brookite titanium dioxide (Pbca), face: (0 0 1); a learned potential, on slabs that it relaxed and DFT didn't; ⟨γ⟩_Wulff (MLIP-relaxed slabs, not DFT-relaxed): 1.16 J/m²; fractional contribution of the dominant facet family to the Wulff surface area, using MLFF-relaxed rather than DFT-relaxed slabs: 32 %; flatness of the equilibrium crystal shape from slabs relaxed with a machine-learning potential rather than DFT: 1.01; elongation of the Wulff construction from slabs optimized with a machine learning interatomic potential but not with DFT: 1.16; sphericity Ψ of the Wulff construction from slabs optimized with a machine-learned interatomic potential and not with DFT: 0.94; Wulff area fraction of {001} from slabs relaxed with a machine-learned potential and not with DFT: 0.00 %
Nb5Tl2Te2 (I4/mmm); PBEsol; Wulff-averaged surface energy: 0.42 J/m²; fraction of the Wulff shape covered by the predominant {hkl} family: 71 %; equilibrium morphology flatness: 4.8; elongation ratio of the Wulff shape: 1; E_form (5 nm NP): -0.044 eV/atom
YTa3N6 (P21/m); HSE06; valence-band Nv*K* at the HSE06 level: 1.1; smallest principal hole effective mass (HSE06): 0.42 m_0; HSE06-calculated hole mass mh along the highest-mass direction: 1.47 m_0; minimum same-k energy spacing between the topmost valence band and the next near the valence band maximum in HSE06: 0.30 eV; assured HSE06 complexity factor for holes: 1.1; assured DOS mass md* for holes from HSE06: 0.61 m_0
Cu2CdSi3Se8 (I-4); r2SCAN; magnetization M: 0.00 μB/atom
Tl4TiO4 (I-4); r2SCAN; mass density: 8.28 g/cm³; energy relative to competing phases: 34 meV/atom; energy of cohesion: 4.28 eV/atom
(112) SrPd2As2 surface (P4/mmm); r2SCAN; work function φ: 3.69 eV
SiB2S (I-42d); r2SCAN; heat of formation: -0.05 eV/atom
V3Ag (P4/nmm); r2SCAN; heat of formation: 0.07 eV/atom
Ca2BeSb2 (I-42d); r²SCANh; magnetization M: 0.00 μB/atom
cubic CsHgCl3; r²SCAN+rVV10; mass density: 4.96 g/cm³; energy relative to competing phases: 7 meV/atom; energy of cohesion: 2.59 eV/atom; N(EF): 0.04 per eV per atom
vanadium pentoxide (P321); r²SCAN+D4; heat of formation: -2.43 eV/atom [experiment: V2O5 (Pmmn): formation enthalpy -1551 kJ/mol (powder, 298 K, standard enthalpy quoted from the CRC Handbook)]
(0001) ordered InSe0.5S0.5 surface (P3m1); r²SCAN+rVV10; E_surf: 0.08 J/m²
Sr3IrO6 (Fddd); r²SCAN+rVV10; volume: 14.5 A^3/atom
(0001) Nb2S3 surface (P6322); r2SCAN; work function φ: 3.32 eV
(101) Ta2N3 surface (P-4m2); r2SCAN; E_surf: 1.84 J/m²
Si(SO4)2 (P21/c), carriers: electrons; HSE06 with spin-orbit coupling where it matters, at 300 K; n-type DOS effective mass md* at the HSE06 level: 0.60 m_0